Simulation summary

crystal, symmetry, system, functional, remark, workfunction [eV], experiment
Pd, Fm-3m, "(110) surface, 4.2 Å film", PBEsol, -, 4.73, work function 5.2 eV ((110) face)
(110) orthorhombic PdNiGeSi surface, Pmm2, slab thickness = 9.4 Å, PBEsol, -, 4.76, -
LuTlPI, -, "S_I defect in a sheet, with 25% sulfur", PBE, doubtful, 5.24, -
(110) monoclinic Ta2W2Mo3 surface, C2/m, slab thickness = 8.7 Å, r2SCAN, -, 4.49, -
L12 Pd3Sn, Pm-3m, "(111) surface, 13.8 Å film", SCAN, -, 4.87, -
FeCoPd2, Pmmm, "(110) surface, 4.4 Å film", r2SCAN, -, 4.71, -
(0001) hexagonal HgSn3 surface, P63/mmc, slab thickness = 5.5 Å, PBEsol, -, 4.37, -
(11-20) rhombohedral CoFe surface, R-3m, slab thickness = 8.9 Å, r2SCAN, -, 4.07, -
CrPd3Co2O6, C2/m, "(010) surface, 12.8 Å film", LDA, -, 4.77, -
W3GeSi5, Fmm2, "(100) surface, 4.6 Å film", PBE, -, 4.62, -
TiPtSe3Te, -, ultrathin sheet, PBE, doubtful, 4.36, -
(11-20) NiAs-type IrSn surface, P63/mmc, slab thickness = 4.0 Å, PBE, -, 4.59, -
(100) monoclinic NbAsP surface, C2/m, slab thickness = 8.0 Å, PBEsol, -, 4.62, -
(010) orthorhombic WMoGe2Si2 surface, Amm2, slab thickness = 4.6 Å, PBE, -, 4.44, -
(11-20) rhombohedral Y4AgHg2In surface, R-3m, slab thickness = 12.9 Å, LDA, -, 3.17, -
CoNi2, -, "film, in (0001) orientation,, roughly 12 Å in thickness, a {111} face of the cubic parent, outermost nickel substituted with copper", PBEsol, -, 5.06, -
Zr3CN2, Immm, "(010) surface, 9.3 Å film", LDA, -, 2.63, -
(101) tetragonal Ta2Si surface, I4/mcm, slab thickness = 9.8 Å, PW91, -, 4.02, -
(001) cubic Li surface, Fm-3m, slab thickness = 10.8 Å, revPBE, -, 3.07, Li (Im-3m): work function 2.9 eV
(100) tetragonal IrCoNiSi6 surface, I4mm, slab thickness = 7.7 Å, PBE, -, 4.81, -
(11-20) rhombohedral Nb2CN surface, R-3m, slab thickness = 9.5 Å, PBE, -, 3.68, -
(0001) rhombohedral Fe2O3 surface, R-3c, slab thickness = 8.8 Å, PBEsol, -, 3.81, "Fe2O3 (α, R-3c): work function 5.4 eV (single crystal, (0001) face, polished and annealed)"
(110) tetragonal HfZrN2 surface, P4/mmm, slab thickness = 4.5 Å, PBE, -, 2.60, -
(100) tetragonal YB4 surface, P4/mbm, slab thickness = 7.1 Å, PBE, -, 3.65, "YB4 (phase not stated): work function 3.45 eV (1890 K, effective work function, approximate, thermionic emission)"